double perovskite Sr2CoUO6; r²SCAN+U; theoretical energy gap 1.8 eV
lanthanum(III) molybdate (La2Mo3O12) in C2/c, monoclinic; HSE06; theoretical energy gap 5.3 eV [observed: band gap = 3.6 eV (crystalline La2Mo3O12 with isolated MoO4 tetrahedra, powder, diffuse reflectance)]
alluaudite-like Na3In2(PO4)3; evGW0; theoretical energy gap 7.1 eV
Rb6K12Tm5IrV12O48 in P-31m; HSE06 (remark: 4f levels left out); theoretical energy gap 3.2 eV
W2Re in C2/m; r2SCAN; theoretical energy gap 0.0 eV
BaSrBe4N4 in P4/nbm; HSE06; theoretical energy gap 2.7 eV
Dy15H4O15F11 in Cm, monoclinic; HSE06 (remark: 4f levels left out); theoretical energy gap 5.0 eV
Sr7BeMn16F48 in Cm, monoclinic; HSE06; theoretical energy gap 4.6 eV
RbNbW2O9 in Cmm2, orthorhombic; r2SCAN; theoretical energy gap 2.6 eV
ThHf7C8 in Fm-3m, cubic; LDA; theoretical energy gap 0.0 eV
uranium oxide telluride (UOTe) in P4/nmm, tetragonal; HSE06; theoretical energy gap 0.0 eV [observed: band gap = 0 eV (a metal, no gap)]
GaAl3N4 in Cm, monoclinic; HSE06; theoretical energy gap 4.9 eV [observed: GaAl3N4 (alloy, P63mc): band gap = 5.2 eV (film, doped, 295 K, photoluminescence)]
rock-salt scandium monoantimonide in Fm-3m, cubic; r²SCAN+rVV10; theoretical energy gap 0.0 eV
CuGaSi2O6 in C2/c, monoclinic; HSE06; theoretical energy gap 2.9 eV
TaPt10Cu4 in I4/m, tetragonal; r2SCAN; theoretical energy gap 0.0 eV
Sr2Am2O5 in Cmcm, orthorhombic; HSE06; theoretical energy gap 2.3 eV
PtTiCl6 in I4_122, tetragonal; r²SCAN+U; theoretical energy gap 1.6 eV
erbium(II) chloride (ErCl2) in P6_3/mmc, hexagonal; HSE06 (remark: 4f levels left out); theoretical energy gap 1.4 eV
Cs2BaSrBr6 in P2_1/c, monoclinic; r2SCAN; theoretical energy gap 5.3 eV
Lu2BeSiO6 in P21/c; HSE06; theoretical energy gap 8.0 eV
chalcopyrite silver indium diselenide; DD-r²SCANH with spin-orbit coupling; theoretical energy gap 1.0 eV [observed: band gap = 1.24 eV (chalcopyrite)]
Cs2ZnTe2 in Ibam; an optimally tuned hybrid with spin-orbit coupling; theoretical energy gap 3.6 eV
Cd2TeS in Pna2_1, orthorhombic; HSE06; theoretical energy gap 1.8 eV
Cs5Cd4As2Te2I3 in Pmmm; HSE06; theoretical energy gap 1.9 eV
Mg5Zn11O(OH)15F15 in P1, triclinic; r2SCAN; theoretical energy gap 2.3 eV
CuAl(PO4)F in P-1; r2SCAN; theoretical energy gap 2.7 eV
Te2Se in P6_3mc, hexagonal; r²SCAN+rVV10; theoretical energy gap 0.6 eV
Ba35GdGe15AsO4 in Pm, monoclinic; HSE06; theoretical energy gap 0.0 eV
BZO (BaZrO3) in Imma, orthorhombic; r2SCAN; theoretical energy gap 3.7 eV [observed: BaZrO3 (perovskite, Pm-3m): band gap = 5.0 eV (powder, optical spectroscopy)]
AgHgVO4 in C2/c, monoclinic; HSE06; theoretical energy gap 2.9 eV
disodium dichromate (Na2Cr2O7) in P-3, trigonal; HSE06; theoretical energy gap 2.9 eV
vanadia (V2O5) in Pnnm, orthorhombic; r2SCAN; theoretical energy gap 1.3 eV [observed: V2O5 (Pmmn): band gap = 2.2 eV (indirect)]